DFT results

1. wurtzite GaN(10-10) slab, 5.5 Å film: DFT-PBE ionization potential (IP) 5.77 eV; vs measured: GaN (P63mc): ionisation energy = 7.5 eV (p-type; sum of electron affinity and band gap)
2. ZnCl2 (space group #166), 2D slab, 1 layer: RPBE+D3+U ionization potential (IP) 7.89 eV
3. ordered Ge0.75Si0.25(010) slab (space group #44), 13.1 Å film, hydrogen-capped: DFT-PBEsol ionization potential (IP) 4.24 eV
4. Ge2BiSbTe5(010) slab (space group #8), 9.2 Å film: DFT-HSE06 (remark: doubtful: the step to a band edge, which was taken from another method's bands, may not hold here) ionization potential (IP) 4.99 eV
5. CuInSe2(11-20) slab (space group #156), 4.1 Å film: PBE+D3(BJ) ionization potential (IP) 5.04 eV; vs measured: CuInSe2 (I-42d): ionisation energy = 5.65 eV (single crystal, (011) face, photoelectron spectroscopy)
6. NaMgF3(001) slab (space group #62), 5.4 Å film: DFT-PBEsol ionization potential (IP) 7.73 eV
7. In2Ga3As4Sb (space group R3m), (11-20) surface, 4.2 Å film: DFT (LDA) ionization potential (IP) 5.22 eV
8. ordered CuIn0.5Al0.5O2(11-20) slab (space group #166), 4.6 Å film: DFT-PBEsol ionization potential (IP) 4.58 eV
9. t-HfO2(100) slab, 3.5 Å film: DFT-PBE ionization potential (IP) 5.94 eV
10. MgZn2O3(010) slab (space group #44), 9.8 Å film: HSE06@PBE ionization potential (IP) 7.63 eV
11. TlBiS2(11-20) slab (space group #166), 4.2 Å film: DFT-PBE ionization potential (IP) 4.98 eV
12. α-MoTe2, 2D slab, 1 layer: vdW-DF-cx ionization potential (IP) 5.00 eV; vs measured: MoTe2 (P63/mmc): ionisation energy = 4.9 eV ((0001) face, photoemission)
13. Y2Se3 (space group #166), 2D slab, 2 layers: PBE+D3(BJ) ionization potential (IP) 6.52 eV
14. WZ InAs(10-10) slab, 14.9 Å film: HSE03 ionization potential (IP) 5.09 eV; vs measured: InAs (F-43m): ionisation energy = 5.42 eV
15. TiSiO4(010) slab (space group #65), 9.6 Å film: DFT-PBE ionization potential (IP) 7.35 eV
16. stishovite (SiO2) (space group P42/mnm), (001) surface, 4.0 Å film: DFT-PBE ionization potential (IP) 6.91 eV; vs measured: SiO2 (amorphous): ionisation energy = 9.4 eV
17. yellow-phase CsPbI3(010) slab, 7.1 Å film: revPBE ionization potential (IP) 5.67 eV; vs measured: CsPbI3 (orthorhombic perovskite, Pnma): ionisation energy = 6.25 eV (film, UPS with fitted band onset)
18. BC8 Sn(110) slab, 5.6 Å film, hydrogen-capped: DFT-PBE ionization potential (IP) 4.78 eV
19. ordered Cd0.5Hg0.5S(11-20) slab (space group #156), 4.2 Å film: DFT-r2SCAN ionization potential (IP) 6.15 eV
20. BeMgO2(11-20) slab (space group #156), 7.6 Å film: DFT-PBE ionization potential (IP) 5.32 eV
21. 2H-AlP(10-10) slab, 16.7 Å film: HSE06@PBE ionization potential (IP) 6.16 eV
22. YNbO4(001) slab (space group #13), 10.5 Å film: DFT-PBEsol ionization potential (IP) 7.22 eV
23. BiSbSeTe2 (space group #10), 2D slab, 1 layer: PBE+D3(BJ) ionization potential (IP) 5.07 eV
24. hexagonal diamond Si(11-20) slab, 9.6 Å film, hydrogen-capped: WC ionization potential (IP) 4.75 eV
25. AgO4I(001) slab (space group #88), 5.8 Å film: DFT-PBEsol ionization potential (IP) 6.98 eV
26. GeTe, slab model of the (11-20) surface, about 10 Å thick: DFT (LDA) ionization potential (IP) 4.97 eV
27. ordered Ge0.5Si0.5O2(010) slab (space group #7), 21.2 Å film: DFT-PBE ionization potential (IP) 8.04 eV
28. ordered AlTe0.5Se0.5 (space group #160), 2D slab, 3 layers: LDA+SOC (remark: doubtful) ionization potential (IP) 5.26 eV
29. PdPtS2(110) slab (space group #25), 9.0 Å film: DFT-PBE ionization potential (IP) 5.32 eV
30. TiO2(B), (100) slab, 11.7 Å film: SCAN ionization potential (IP) 7.88 eV; vs measured: TiO2 (phase not stated): ionisation energy = 7.3 eV
31. ordered Cd0.5Zn0.5Se(11-20) slab (space group #156), 8.4 Å film: DFT-PBE ionization potential (IP) 5.83 eV
32. Rb3BrI2(110) slab (space group #123), 12.1 Å film: vdW-DF-C09 ionization potential (IP) 4.77 eV